At the HISS level, α-PbO2-type SnO2 (Pbcn) shows a computed widest gap near the Fermi level of 4.653 eV and a computed gap between filled and empty levels of 4.653 eV. Experimentally, SnO2 (Pbcn) has a band gap of 3.74 eV (film, optical transmission).

According to DFT-LDA, Se substituting for Cl in CrFCl2 (Immm) (1 in 16) has a net spin moment of the cell of 1 μB and a largest spin moment on one atom of 2.983 μB.